Simulation summary

crystal  symmetry  case  functional  remark  result  lab value
PtSBr2  P2_1/m  -  r2SCAN+rVV10  -  average S-site bond length (4 nearest neighbors) 2.471 Å  -
CmCo2  Fd-3m  -  optPBE-vdW  not the ground state  heat of formation -0.18 eV per atom  -
Ta2Nb2CN  P3m1  +2% biaxial strain parallel to (11-20), zero out-of-plane strain  PBEsol  -  lowest zone-center optical phonon frequency (negative if imaginary) 66.06 cm-1  -
Ba2MnTeO6  Fm-3m  -  TM  not the ground state  largest local magnetic moment (spin contribution) 4.442 μ_B  ordered moment = 4.34 μB (for Mn, 2.1 K, neutron powder diffraction)